crystal	symmetry	system	theory	ΔH$_{f}$ [eV atom⁻¹]	expt.
ScRbO$_{2}$	Pna2$_{1}$	-	r²SCAN	-2.91	-
SiAs$_{2}$	Pnma	-	r²SCAN	-0.12	SiAs2 (Pbam): formation enthalpy -11.1 kJ/mol, or -0.03835 eV/atom (298 K, direct synthesis drop calorimetry)
Hg$_{2}$Cu$_{2}$MnTi$_{2}$	I4/mmm	-	r²SCAN	-0.03	-
WC-type RuC	-	NSP calculation	r²SCAN	0.62	-
TaTiN$_{3}$	C2/m	-	r2SCAN+rVV10	-1.35	-
Bi3Mg2Br4	P3	-	r2SCAN+rVV10	-1.10	-
Cs2Cd2O3	C2/m	-	r2SCANh	-1.23	-
Bi$_{2}$LuO$_{4}$Cl	P4/mmm	-	r2SCAN+U	-2.28	-